Within PBE, Li<sub>4</sub>AgF<sub>5</sub> [R-3m, rhombohedral] (+2% biaxial strain in the (0001) plane) is found to have an a-axis lattice constant of 2.988 angstrom, a c-axis length of 38.38 angstrom, a ρ<sub>calc</sub> of 3.872 g cm⁻³, a mean nearest-neighbour distance of 2.108 angstrom, a distance from silver to the closest atom in its first coordination shell of 2.511 angstrom and a d<sub>max</sub> from Ag to its first coordination shell of 2.511 angstrom.
Within PBE+D3(BJ), HfTaSnS6 [P3m1] (at 2 GPa) is found to have an a-axis lattice constant of 3.504 angstrom, a c-axis length of 16.80 angstrom, a ρ<sub>calc</sub> of 6.232 g cm⁻³, a mean nearest-neighbour distance of 2.513 angstrom, a distance from hafnium to the closest atom in its first coordination shell of 2.512 angstrom and a d<sub>max</sub> from Hf to its first coordination shell of 2.514 angstrom.
Within r2SCAN, Ga6SbBi5 [Pmm2] is found to have an a-axis lattice constant of 4.467 angstrom, a length of lattice vector b of 13.46 angstrom, a c-axis length of 6.288 angstrom, a ρ<sub>calc</sub> of 6.964 g cm⁻³, a mean nearest-neighbour distance of 2.721 angstrom and a distance from bismuth to the closest atom in its first coordination shell of 2.742 angstrom.
ZnNSe3 [C2/m] was studied in PBE+D3(BJ), where its a-axis lattice constant equals 5.914 angstrom, its length of lattice vector b equals 10.21 angstrom, its c-axis length equals 6.812 angstrom, its ρ<sub>calc</sub> equals 5.393 g cm⁻³, its mean nearest-neighbour distance equals 2.027 angstrom and its lattice angle β of the conventional cell equals 108.7 degrees.
Within PBE+D3(BJ), TaMo3S5Te3 [Pm] (-3.6% biaxial strain in the (001) plane) is found to have an a-axis lattice constant of 5.527 angstrom, a length of lattice vector b of 3.099 angstrom, a c-axis length of 13.25 angstrom, a ρ<sub>calc</sub> of 7.404 g cm⁻³, a mean nearest-neighbour distance of 2.476 angstrom and a distance from tantalum to the closest atom in its first coordination shell of 2.385 angstrom.
La<sub>4</sub>Y<sub>2</sub>O<sub>9</sub> [C2/m, monoclinic] (-2.25% biaxial strain in the (001) plane) was studied in r2SCAN, where its a-axis lattice constant equals 13.42 angstrom, its length of lattice vector b equals 3.761 angstrom, its c-axis length equals 9.019 angstrom, its ρ<sub>calc</sub> equals 6.525 g cm⁻³, its mean nearest-neighbour distance equals 2.319 angstrom and its distance from lanthanum to the closest atom in its first coordination shell equals 2.329 angstrom.
Ca<sub>2</sub>Mg<sub>2</sub>OF<sub>6</sub> [Pmmn, orthorhombic] was studied in PBEsol, where its a-axis lattice constant equals 7.019 angstrom, its length of lattice vector b equals 7.441 angstrom, its c-axis length equals 5.197 angstrom, its ρ<sub>calc</sub> equals 3.166 g cm⁻³ and its mean nearest-neighbour distance equals 2.079 angstrom.
Within r2SCAN, α-boron suboxide (-1.5% uniaxial strain along [0001]) is found to have an a-axis lattice constant of 5.383 angstrom, a c-axis length of 12.09 angstrom, a ρ<sub>calc</sub> of 2.655 g cm⁻³, a mean nearest-neighbour distance of 1.571 angstrom, a distance from oxygen to the closest atom in its first coordination shell of 1.493 angstrom and a d<sub>max</sub> from O to its first coordination shell of 1.493 angstrom. Experimentally, unstrained B6O (B4C type, R-3m) has a density of 2.64 g/cm³ (powder). Experimentally, unstrained B6O (R-3m) has a = 5.386, c = 12.319 Å (diffraction).
In<sub>2</sub>GaPAs<sub>2</sub> [Cm, monoclinic] was studied in PBEsol, where its a-axis lattice constant equals 13.74 angstrom, its length of lattice vector b equals 4.151 angstrom, its c-axis length equals 5.879 angstrom, its ρ<sub>calc</sub> equals 5.256 g cm⁻³, its mean nearest-neighbour distance equals 2.457 angstrom and its lattice angle β of the conventional cell equals 115.2 degrees.
ZrNbCN [P4/mmm, tetragonal] was studied in PBEsol, where its a-axis lattice constant equals 3.205 angstrom, its c-axis length equals 4.477 angstrom, its ρ<sub>calc</sub> equals 7.590 g cm⁻³ and its mean nearest-neighbour distance equals 2.238 angstrom.
Within r2SCAN, LaYAl2O6 [I-42m] (at 1.5 GPa) is found to have an a-axis lattice constant of 5.262 angstrom, a c-axis length of 7.539 angstrom, a ρ<sub>calc</sub> of 6.011 g cm⁻³, a mean nearest-neighbour distance of 1.995 angstrom and an Y-site bond length averaged over the 4 nearest neighbours of 2.345 angstrom.
Within PBE, KSbSe<sub>2</sub> [P2/c, monoclinic] (+1.5% uniaxial strain along [001]) is found to have an a-axis lattice constant of 6.690 angstrom, a length of lattice vector b of 6.620 angstrom, a c-axis length of 13.74 angstrom, a ρ<sub>calc</sub> of 3.795 g cm⁻³, a mean nearest-neighbour distance of 2.775 angstrom and a distance from antimony to the closest atom in its first coordination shell of 2.606 angstrom.
Within r2SCAN, V<sub>6</sub>AlSb [P-6m2, hexagonal] (at 7.5 GPa) is found to have an a-axis lattice constant of 5.440 angstrom, a c-axis length of 4.376 angstrom, a ρ<sub>calc</sub> of 6.728 g cm⁻³, a mean nearest-neighbour distance of 2.593 angstrom and a V-site bond length averaged over the 12 nearest neighbours of 2.700 angstrom.
Within PBE+D3(BJ), zirconium(IV) chloride [P2/c, monoclinic] (-2.4% biaxial strain in the (001) plane) is found to have an a-axis lattice constant of 6.174 angstrom, a length of lattice vector b of 7.229 angstrom, a c-axis length of 6.231 angstrom, a ρ<sub>calc</sub> of 2.901 g cm⁻³, a mean nearest-neighbour distance of 2.394 angstrom and a distance from zirconium to the closest atom in its first coordination shell of 2.324 angstrom. Experimentally, ZrCl4 (P2/c) has a = 6.361, b = 7.407, c = 6.256 Å (X-ray diffraction, on the paper's own axes). Experimentally, unstrained ZrCl4 (monoclinic, P2/c) has a density of 2.8 g/cm³.
Within PBEsol, zinc metasilicate [Cm, monoclinic] is found to have an a-axis lattice constant of 11.94 angstrom, a length of lattice vector b of 2.812 angstrom, a c-axis length of 6.217 angstrom, a ρ<sub>calc</sub> of 4.723 g cm⁻³, a mean nearest-neighbour distance of 1.742 angstrom and a lattice angle β of the conventional cell of 107.5 degrees. Experiment gives ZnSiO3 (ilmenite, R-3) a density of 5.253 g/cm³ (X-ray density, powder X-ray diffraction).
Within PBE, Bi2TiMoO8 [No. 5] is found to have an a-axis lattice constant of 7.434 angstrom, a length of lattice vector b of 11.54 angstrom, a c-axis length of 5.265 angstrom, a ρ<sub>calc</sub> of 7.060 g cm⁻³, a mean nearest-neighbour distance of 1.929 angstrom and a lattice angle β of the conventional cell of 134.1 degrees.